DFT results

LDA run on Zr2Pt2SSe7 (space group P3m1) finished: theoretical band gap = 0.00 eV
r²SCAN run on Al3BSb2As2 (space group Pmm2) finished: volume = 23.4 Å³ per atom
r²SCAN run on In2AsP (space group P3m1), biaxially strained by +1% in the (0001) plane finished: lattice constant a = 4.280 Å, lattice constant c = 6.931 Å, density = 5.067 g/cm³, mean distance to the nearest neighbour = 2.593 Å, shortest distance from P to its first shell of neighbours = 2.570 Å, longest distance from P to its first shell of neighbours = 2.598 Å
GGA-PBEsol run on Sn2GeSi (space group P3m1) finished: volume = 27.6 Å³ per atom
GGA-PBEsol run on cobalt zirconium silicide Co2ZrSi2 (space group I4/mmm), uniaxially strained by -1.5% along [110] finished: lowest optical phonon at the zone centre (negative if imaginary) = 172.8 cm⁻¹
GGA-PBEsol run on zinc-blende indium phosphide, uniaxially strained by +2% along [111] finished: volume = 25.7 Å³ per atom [experiment: unstrained InP (F-43m): volume = 25.41 Å³/atom (diffraction)]
GGA-PBE run on PbHfO3 (space group Cm) finished: mean distance from the Pb site to its first shell of neighbours = 2.628 Å
GGA-PBE run on Ti2Si3C5 (space group P3m1), +2.4% uniaxial strain along [1-100] (remark: doubtful) finished: mean electron effective mass = 0.81 electron masses
GFN1-xTB (tight binding) run on spinel MgTi2O4 finished: volume = 9.2 Å³ per atom
GGA-PBEsol run on lithium zirconium nitride (Li2ZrN2) (space group P-3m1), uniaxially strained by +3% along [11-20] finished: lattice constant a = 3.274 Å, lattice constant c = 5.386 Å, density = 4.349 g/cm³, mean distance to the nearest neighbour = 2.093 Å, shortest distance from Li to its first shell of neighbours = 2.060 Å, longest distance from Li to its first shell of neighbours = 2.287 Å [experiment: unstrained Li2ZrN2 (P-3m1): a = 3.285, c = 5.461 Å (powder diffraction)]
GGA-PBEsol run on strontium calcium oxide SrCaO2 (space group Pnma) (remark: doubtful) finished: hole mass (harmonic mean over directions) = 1.280 m_e
PET-MAD-S 1.6 (machine-learned potential) run on Y2CdP2Br2 (space group R3m), (0001) biaxial strain, ε_∥ = +1.5%, ε_⊥ = 0 finished: energy relative to the unstrained cell = 4.351 meV/atom, mean in-plane stress, positive in tension = 1.540 GPa
HSE06 run on In3Ga2P3As2 (space group Imm2) finished: theoretical band gap = 1.22 eV
GGA-PBE run on Sr2Cu2SiGe (space group Pmm2), +2% biaxial strain in the (001) plane, other dimensions held finished: density of states within about 0.2 eV of the Fermi level = 0.558 states/eV per atom
GGA-PBEsol run on indium gallium nitride In3Ga2N5 (space group Cm) finished: shortest distance from In to its first shell of neighbours = 2.133 Å, longest distance from In to its first shell of neighbours = 2.176 Å
rev-vdW-DF2 run on MoZn3 intermetallic (space group Pm-3m) finished: bulk modulus = 143 GPa